- TaN [P-62m], -1.5% biaxial strain in the (10-10) plane: PBE volume per atom 11.3 Å3/atom [expt.: unstrained TaN (P-62m): volume = 11.34 Å³/atom (diffraction)]
- YScGaN3 [P3m1]: PBE (remark: without LO-TO splitting) ω_max(Γ) 597 cm⁻¹
- Cu2MgO4Ti [#12], +3% biaxial strain in (100), no Poisson relaxation: PBE mean distance to the closest neighbouring atom 1.908 angstrom, minimum first-shell coordination distance d_min of O 1.859 angstrom, longest center-to-vertex distance in the O coordination polyhedron 2.198 angstrom
- AgCr2CuO4 [#12], +4.5% [100]/[010] shear strain: SevenNet-l3i5+D3(BJ) (machine-learned potential) strain-induced change in total energy 1.391 meV per atom, shear stress 0.855 GPa
- L12 AgPt3 [#221]: PBEsol calculated bandgap 0.00 eV
- LiNbO2 (lithium niobite) [#194], (11-20) biaxial strain, ε = +2%: PET-MAD-S 1.6 (machine-learned potential) strain-induced change in total energy 6.933 meV per atom, average in-plane normal stress (+ tensile, − compressive) 5.553 GPa
- fluorite-type cobalt disilicide [#225], (001) biaxial strain, ε = -3%: LDA density of states within about 0.2 eV of the Fermi energy 0.346 states/eV per atom, mean Fermi velocity ⟨vF⟩ 7.248 10⁵ m/s
- inverse trirutile Cr2O6Te: HSE06 (remark: not the ground state) net magnetic moment μ 0.67 μB per atom